Calculated properties

Crystal; Symmetry; System; observed; Functional; Remark; Highest phonon wavenumber at q = 0 (without LO–TO splitting) [1/cm]
HfSi₄C₅; P3m1, no. 156; -; -; SevenNet-0 (machine-learned potential); without LO-TO splitting; 852
MgGa2Te4; P-42m; -; -; SOGGA; without LO-TO splitting; 277
TiRhCu₄; F-43m, no. 216; -; -; PET-OMAD-S (machine-learned potential); without LO-TO splitting; 404
Sr₂ZrO₄; Pbam, no. 55; -; -; GGA-PBEsol; without LO-TO splitting; 620
HfTeH2; R-3m; -; -; PET-OMAD-S+D3(BJ) (machine-learned potential); without LO-TO splitting; 1328
NbPd; Pmma, no. 51; -; -; HSE; without LO-TO splitting; 219
Na₂InAlSe₄; I-4, no. 82; -; -; GGA-PBEsol; without LO-TO splitting; 363
Hf₅Se; C2/m, no. 12; -; -; GGA-PBEsol; without LO-TO splitting; 165
RbNa2Sc3S6; Cm; on the lattice of RbNa2Sc3Se6; -; PET-OMAD-S (machine-learned potential); "doubtful: a control may not isolate what it is meant to, or may not be quite as described; without LO-TO splitting"; 306
Be₂HgZnSe₄; Cm, no. 8; under +1.8% shear between [100] and [010]; -; r²SCAN; without LO-TO splitting; 511
PoO₂; Fm-3m, no. 225; (001) plane strained biaxially by +3%, remaining dimensions unchanged; -; PET-MAD-S 1.6+D3(BJ) (machine-learned potential); without LO-TO splitting; 444
CdHg₃Te₄; Amm2, no. 38; under +5.4% shear between [001] and [100]; -; SG4; without LO-TO splitting; 146
SnPb2SiO8; Cmmm; -; -; PET-OMAD-S (machine-learned potential); without LO-TO splitting; 712
PbCl₄; C2/c, no. 15; external pressure of 3 GPa; -; rVV10; without LO-TO splitting; 320
Nb₂Mn; I4/mmm, no. 139; -; -; GGA-PBEsol; without LO-TO splitting; 261
V8Pd; I4/mmm; at 4.5 GPa; -; MEAM (force field); without LO-TO splitting; 273
Cs2LiYI6; Fm-3m; -; -; N12; without LO-TO splitting; 173
Zn₅Hg₃S₈; P3m1, no. 156; -; -; r²SCAN; without LO-TO splitting; 338
chalcopyrite AgInTe₂; -; (100) plane strained biaxially by -2.4%, remaining dimensions unchanged; unstrained AgInTe2 (I-42d): highest zone-centre phonon = 168 cm⁻¹ (far-infrared reflectivity); GGA-PBEsol; without LO-TO splitting; 178
SrMgAg₅; I-4m2, no. 119; [001] axis strained by +1.5%, remaining dimensions unchanged; -; PET-OMAD-S (machine-learned potential); without LO-TO splitting; 259
MnWO4; P-1; -; MnWO4 (P2/c): highest zone-centre phonon = 885 cm⁻¹ (Raman and IR spectroscopy); HSE; "not the ground state; without LO-TO splitting"; 905
Zn₂STe; R3m, no. 160; under +1.8% shear between [0001] and [1-100]; -; PET-OMat-S (machine-learned potential); without LO-TO splitting; 307
H₄SnNCl₃; R3, no. 146; -; -; MACE-MPA-0+D3(BJ) (machine-learned potential); without LO-TO splitting; 3263
InSeH; P1, no. 1; -; -; HSE06+D3(BJ); "doubtful: the differences between the cells may be largely numerical noise or rounding; without LO-TO splitting"; 4281